With HSE06, we obtain for CsRbGeCl4 (space group I4mm) (+2% uniaxial strain along [110]) a volume of 33.9 Å³ per atom.

Calculations on GaInSb2Te6 (space group No. 44) with r2SCAN (remark: without LO-TO splitting) yield a highest zone-center phonon frequency of 139 cm⁻¹.

Calculations on Ba2CN2Br2 (space group C2/m) (-0.5% biaxial strain in the (001) plane) with r2SCAN yield a static dielectric constant of 7.7.

With HSE06, we obtain for Zr6WPt (space group No. 139) a density of states within about 0.2 eV of the Fermi level of 0.792 states/eV per atom.

With r2SCAN, we obtain for Sr3Y2Ag2O5Se2 (space group No. 139) a density of 5.600 g/cm³, a mean distance to the nearest neighbour of 2.466 Å, a lattice constant a of 4.341 Å, a lattice constant c of 28.14 Å and a mean distance from the Y site to its 5 nearest neighbours of 2.179 Å.

Calculations on WPtAg (space group P4/nmm) with PET-OMat-S (machine-learned potential) yield a formation energy of -0.12 eV per atom.

Calculations on MgRh2AgB (space group No. 123) with AM05 yield a density of states within about 0.2 eV of the Fermi level of 0.173 states/eV per atom.

With r2SCAN, we obtain for L12 MnPt3 (space group Pm-3m) (+1.6% biaxial strain in the (110) plane, other dimensions held) a density of states within about 0.2 eV of the Fermi level of 0.743 states/eV per atom, a mean Fermi velocity of 4.619 10⁵ m/s, a spin polarisation near the Fermi level of 18.68 %, a largest spin moment on one atom of 4.181 μB, an energy relative to the unstrained cell of 12.05 meV/atom and a mean in-plane stress, positive in tension of 7.596 GPa. Measurements on unstrained MnPt3 (Pm-3m) find an ordered moment of 3.6 μB (for Mn, 77 K, neutron diffraction with magnetization).

With OFR2, we obtain for YCo2GeAs (space group No. 42) a net magnetic moment of 0.27 μB per atom.

Calculations on LaY2ZrO (space group P4/mmm) with PBEsol yield a formation energy of -1.14 eV per atom.

Calculations on TaW2Nb (space group No. 216) with PBEsol yield a volume of 16.5 Å³ per atom.

Calculations on YScInN3 (space group No. 156) with r2SCAN yield a mean electron effective mass of 0.49 electron masses.

Calculations on BaCa2FeO5 (space group No. 71) with HSE06 yield a density of states within about 0.4 eV of the Fermi level of 0.146 states/eV per atom, a spin polarisation near the Fermi level of 100 % and a largest spin moment on one atom of 3.592 μB.

Calculations on zircon-type LuVO4 (space group No. 141) with r2SCAN0 yield a theoretical band gap of 5.48 eV. Experiment gives it a band gap of 3.79 eV (normal-incidence reflectance maximum).

With r2SCAN, we obtain for SrCaHg2Sn2 (space group P3m1) a formation energy of -0.62 eV per atom.

With PET-OMat-S (machine-learned potential), we obtain for SnSe2 (space group No. 122) (-1.5% [110] uniaxial strain) a volume of 34.2 Å³ per atom. As measured, unstrained SnSe2 (P-3m1) has a volume of 25.64 Å³/atom (diffraction).

Calculations on Ag2HgSnS4 (space group No. 121) (+1% [001] uniaxial strain) with PBEsol yield an energy relative to the unstrained cell of 0.198 meV/atom and a uniaxial stress, positive in tension of 0.269 GPa.

With PBEsol, we obtain for RbLiCl2 (space group No. 129) (+0.8% [001] uniaxial strain) a static dielectric constant of 7.5.

With PBEsol, we obtain for AlAsO4 (space group No. 152) ((0001) plane strained biaxially by +1.5%, remaining dimensions unchanged) an energy relative to the unstrained cell of 1.259 meV/atom and a mean in-plane stress, positive in tension of 0.948 GPa.

With r2SCAN, we obtain for AgSc3As2Se2 (space group P-4m2) (on the lattice of AgAl3As2Se2) (remark: without LO-TO splitting) a highest zone-center phonon frequency of 361 cm⁻¹.

Calculations on Ta2V (space group I4/mmm) with LDA (VWN) yield a density of states within about 0.2 eV of the Fermi level of 1.508 states/eV per atom and a mean Fermi velocity of 4.029 10⁵ m/s.

Calculations on ZrO2 (space group No. 137) (at a pressure of 10 GPa) with DD-RSH-CAM yield a theoretical smallest direct gap of 6.791 eV. Experimentally, ZrO2 (tetragonal, P42/nmc) has a smallest direct gap of 5.87 eV (film, nanostructure, 5 nm layers in Al2O3 nanolaminate, Al2O3 absorption subtracted, optical transmission and reflection).

With PBEsol on HSE06 bands+SOC, we obtain for B2AsSb (space group No. 160) (+0.8% biaxial strain parallel to (0001)) (remark: doubtful) a hole mobility at 300 K (mean over directions) of 3362 cm²/(V s) and a hole mobility at 300 K (normal to the strained plane) of 1359 cm²/(V s).

Calculations on FeAu (space group P4/nmm) with PET-OMat-S (machine-learned potential) yield a lowest optical phonon at the zone centre (negative if imaginary) of 77.22 cm⁻¹.